Computed values

formula & space group & case & functional & remark & result & lab value \\
\hline
MgAu2Al & P63/mmc & uniaxial [0001] strain of -1% & DFT-PBE & - & computed band gap 0.00 eV & - \\
face-centered cubic Cd & - & - & DFT-PBEsol & doubtful & mean Fermi velocity 14.51 10⁵ m/s & - \\
In4AuSb5 & Cm & - & DFT-PBE & - & energy of formation -0.05 eV/atom & - \\
GaAl2N3 & Immm & uniaxial [100] strain of +0.8% & DFT-PBEsol & - & mean electron mass 0.37 m_e & - \\
LiAgTa2O6 & R32 & - & RPBE & doubtful: it includes the strain energy of another functional's geometry & energy of formation -2.25 eV/atom & - \\
211 MAX phase V2AlC & - & uniaxial [11-20] strain of -1.2% & DFT-r2SCAN & - & density of states within about 0.2 eV of the Fermi level 0.534 states/eV per atom; energy relative to the unstrained cell 1.645 meV/atom; uniaxial stress, positive in tension -3.775 GPa & - \\
dhcp Ag & - & relaxed from P63/mmc & DFT (LDA) & - & volume 16.0 Å³/atom & volume 18.04 Å³/atom (diffraction) \\
Y2MnCoPb2 & P-4m2 & - & DFT-PBEsol & - & density of states at the Fermi level 0.748 states/eV per atom; spin polarisation near the Fermi level 30.45 %; largest spin moment on one atom 3.348 μB & - \\
Cd5S4Te & R3m & - & DFT-PBE & - & energy of formation -0.59 eV/atom & - \\
ordered Ti0.5Hf0.5O2 & F-43m & fixed GeHfO4 cell & DFT-PBEsol & - & lowest optical phonon at the zone centre (negative if imaginary) -146.9 cm⁻¹; mean electronic relative permittivity 2.700; long-wavelength refractive index (mean over directions) 1.643; birefringence (extraordinary less ordinary index) 0.000 & Ti0.5Hf0.5O2 (orthorhombic, Pbcn): refractive index 2.2 (film, at 550 nm, annealed, XPS Hf:Ti 0.38:0.62) \\
wurtzite SiC & - & +0.75% biaxial strain parallel to (0001) & DFT-PBE & without LO-TO splitting & top optical phonon 809 cm-1 & unstrained SiC (3C (zinc blende), F-43m): highest zone-centre phonon 797.5 cm⁻¹ (292 K, FTIR reflectance) \\
zinc-blende Si0.5Ge0.5 & F-43m & (110) biaxial strain, ε∥ = +2.4%, ε⊥ = 0 & GW (G0W0@PBE) & - & computed smallest direct gap 1.469 eV & - \\